DFT results

compound, space group, system, theory, result, observed
Sc3GeB, P4/mbm, -, r²SCAN, ΔEf -0.60 eV atom⁻¹, -
vacancy-ordered double perovskite cesium hexachlorotellurate, Fm-3m, -, rev-vdW-DF2, cell volume per atom 31.4 Å3/atom, volume 31.69 Å³/atom (diffraction)
TaZn2Al, P4/mmm, spin-orbit: if heavy, "the Boltzmann equation for a metal (on r²SCAN's electron-phonon coupling, with PBEsol's spin-orbit correction)", "resistivity due to electron-phonon scattering at room temperature 7.18 μΩ-cm; phonon-limited resistivity at room temperature along the most conductive direction (r2SCAN, with any spin-orbit correction) 6.93 μΩ-cm; resistivity along the most resistive direction divided by that along the least resistive (r²SCAN, any spin-orbit correction included) 1.12; conduction-electron mean free path at room temperature calculated with r2SCAN plus any correction for spin-orbit interaction 24.4 nm; Drude relaxation time at room temperature (r2SCAN, with any spin-orbit correction) 25.4 fs; r2SCAN square-wire resistivity ρ (w = 8 nm, T = 300 K, any SOC correction included) 27.5 μΩ-cm", -
Lu3AlO6, Ia-3, -, HSE, calculated band gap 3.84 eV, -